Calculated properties

Q: What does DFT (r2SCAN) give for AuPd$_4$B (C2/c, No. 15)?
A: The formation energy is -0.23 eV/atom.

Task: estimate the hybrid DFT (HSE06) result for ZnSrSbF (P4/nmm, No. 129).
Answer: calculated least direct gap 0.56 eV

Q: What does DFT (r2SCAN) give for an AlY(310) slab (Pm$\bar{3}$m, No. 221)?
A: The surface energy is 1.34 J/m2.

Q: What does DFT (r2SCAN) give for WAl$_2$O$_6$ (P4$_2$/mnm, No. 136)?
A: The magnetic moment is 0.00 μB/atom.

Q: What does DFT (r2SCAN) give for Bi$_3$Sr (Pm$\bar{3}$m, No. 221)?
A: The volume is 32.2 Å³/atom.

When NaSi (C2/c) is measured, the volume is 24.23 Å³/atom (293 K, diffraction).
Task: estimate the DFT (r2SCAN) result for sodium silicide (C2/c, No. 15).
Answer: volume 23.7 Å³/atom

Task: estimate the Boltzmann equation in PET-MAD, on a structure that the potential relaxed and DFT didn't result for MgSiN2 (Pna21) (temperature: 300).
Answer: mean lattice thermal conductivity at 300 K by the Boltzmann equation in a learned potential 48.57 W/(m K), lattice thermal conductivity in its best direction at 300 K by the Boltzmann equation in a learned potential 49.89 W/(m K), lattice thermal conductivity in its worst direction at 300 K by the Boltzmann equation in a learned potential 46.32 W/(m K), ratio of the best direction's lattice thermal conductivity to the worst's at 300 K by the Boltzmann equation in a learned potential 1.08, mean lattice thermal conductivity with one isotope of each element at 300 K by the Boltzmann equation in a learned potential 50.63 W/(m K) and mean width of the phonons, as a share of their frequency, at 300 K by the Boltzmann equation in a learned potential 0.46 %

Q: What does Boltzmann equation in r2SCAN, with Cu's mass set to 114.8 give for roquesite (copper indium sulfide) (temperature: 300, mass of: Cu, mass: 114.8)?
A: The mean lattice thermal conductivity at 300 K by the Boltzmann equation in r2SCAN, with one element's mass changed is 5.05 W/(m K), the lattice thermal conductivity in its best direction at 300 K by the Boltzmann equation in r2SCAN, with one element's mass changed is 5.26 W/(m K), the lattice thermal conductivity in its worst direction at 300 K by the Boltzmann equation in r2SCAN, with one element's mass changed is 4.94 W/(m K), the ratio of the best direction's lattice thermal conductivity to the worst's at 300 K by the Boltzmann equation in r2SCAN, with one element's mass changed is 1.06, the mean lattice thermal conductivity with one isotope of each element at 300 K by the Boltzmann equation in r2SCAN, with one element's mass changed is 5.07 W/(m K) and the mean width of the phonons, as a share of their frequency, at 300 K by the Boltzmann equation in r2SCAN, with one element's mass changed is 1.93 %.

Task: estimate the HSEsol result for AlCdAgTe$_3$ (C222$_1$, No. 20).
Answer: magnetic moment 0.00 μB/atom

As measured, CuSbS2 (Pnma) has a bulk modulus of 49 GPa (single crystal, synchrotron single-crystal XRD in neon).
Q: What does r2SCAN+rVV10 give for chalcostibite copper antimony disulfide?
A: The bulk modulus is 56 GPa.

Task: estimate the DD-r2SCANH with spin-orbit coupling result for HgMg$_2$S$_3$ (Fdd2, No. 43).
Answer: calculated band gap 3.40 eV

Q: What does strained cells' levels (r2SCAN, without spin-orbit coupling) give for ZrSnO3 (R-3)?
A: The holes' deformation potential is 2.4 eV.

Q: What does r2SCAN+rVV10 give for CdLiKTe$_2$ (I$\bar{4}$m2, No. 119) (temperature: 300)?
A: The lattice thermal conductivity along c at 300 K by the Boltzmann equation in r2SCAN is 0.66 W/(m K).

Experiment gives TiNiLa2O6 (P21/c) an ordered moment of 2.05 μB (for Ni, 1.5 K, neutron powder diffraction).
Task: estimate the r2SCAN+U result for double perovskite TiNiLa$_2$O$_6$.
Answer: largest atomic moment 1.69 μB, magnetisation 0.00 T and lead of parallel spins over the best other order -6 meV per magnetic atom

Task: estimate the DFT (r2SCAN) result for Ti$_6$C$_2$N (C2/m, No. 12).
Answer: formation energy -0.95 eV/atom

Task: estimate the r2SCAN+rVV10 result for InPdLa (P$\bar{6}$2m, No. 189).
Answer: volume 23.8 Å³/atom

Task: estimate the DFT (r2SCAN) result for Ta$_3$Ti (Immm, No. 71).
Answer: formation energy 0.06 eV/atom

Task: estimate the DFT (PBEsol) result for Ga$_2$Sc$_4$O (I4/mmm, No. 139) (temperature: 300, grain: 20).
Answer: share of the heat-carrying phonons' scattering that is by four-phonon collisions at 300 K by the Boltzmann equation in PBEsol 13.4 % and free path beyond which half of the heat is carried at 300 K by the Boltzmann equation in PBEsol 18.6 nm

Task: estimate the r2SCAN+rVV10 result for TcAg$_2$Cl$_6$ (R$\bar{3}$, No. 148).
Answer: largest atomic moment 2.00 μB, magnetisation 0.00 T and lead of parallel spins over the best other order -16 meV per magnetic atom

Task: estimate the DFT (r2SCAN) result for AlGaCu$_2$Se$_4$ (I$\bar{4}$, No. 82).
Answer: volume 21.7 Å³/atom

Experiment gives Cu (Fm-3m) a mean surface energy of 1.725 J/m².
Task: estimate the r2SCAN+rVV10 result for a copper(311) slab.
Answer: surface energy 2.15 J/m2

Q: What does r2SCAN+rVV10 give for KCuZrS3 (Cmcm)?
A: The density is 3.80 g/cm³, the energy above competing phases is -72 meV/atom and the cohesive energy is 4.88 eV/atom.

Q: What does r2SCAN+DMFT at 600 K with a fixed double counting, paramagnetic, with an assumed rate for phonons give for L21 FeCo$_2$Ge (double counting: fixed, bands: r2scan, kelvin: 600)?
A: The resistivity at 600 K by DMFT is 161 μΩ cm and the paramagnet's Seebeck coefficient at 600 K by DMFT is -41 μV/K.

When BaSiN2 (Cmce) is measured, the optical gap is 4.1 eV (roughly, at an unstated temperature).
Task: estimate the DD-r2SCANH with spin-orbit coupling result for BaSiN$_2$ (Cmce, No. 64).
Answer: calculated band gap 4.81 eV

Q: What does derived from AMSET without the carriers' screening of phonons (r2SCAN's bands fitted to HSE06's, with spin-orbit coupling), and from the phonons' Boltzmann equation (r2SCAN) give for sodium indate (R$\bar{3}$m, No. 166)?
A: The peak figure of merit with holes at 600 K for the lattice scaled from 300 K is 0.090.

Task: estimate the DFT (r2SCAN) result for Sr2CuO4 (I4/mmm).
Answer: formation energy -2.02 eV/atom

Q: What does r2SCAN+rVV10 give for AuY$_4$Te$_3$ (Cmmm, No. 65)?
A: The volume is 28.5 Å³/atom.

Task: estimate the DFT (r2SCAN) result for Ga$_5$Au$_3$Sc$_2$ (Cmc2$_1$, No. 36).
Answer: volume 17.9 Å³/atom

Task: estimate the DFT (r2SCAN) result for Al$_5$IrHf (P4/mmm, No. 123).
Answer: density 7.13 g/cm³, energy above competing phases 27 meV/atom and states at Fermi level 0.32 per eV per atom

Task: estimate the DFT (r2SCAN) result for PdCa$_4$O$_6$ (R$\bar{3}$c, No. 167).
Answer: formation energy -2.54 eV/atom

Task: estimate the DFT (r2SCAN) result for an AlFe$_3$Si$_2$(110) slab (P4/mmm, No. 123) (no spin).
Answer: surface energy 2.45 J/m2

In experiments on AgAlS2 (P3m1), the volume is 18.14 Å³/atom (diffraction).
Q: What does DFT (r2SCAN) give for silver aluminum sulfide (P3m1, No. 156)?
A: The volume is 18.4 Å³/atom.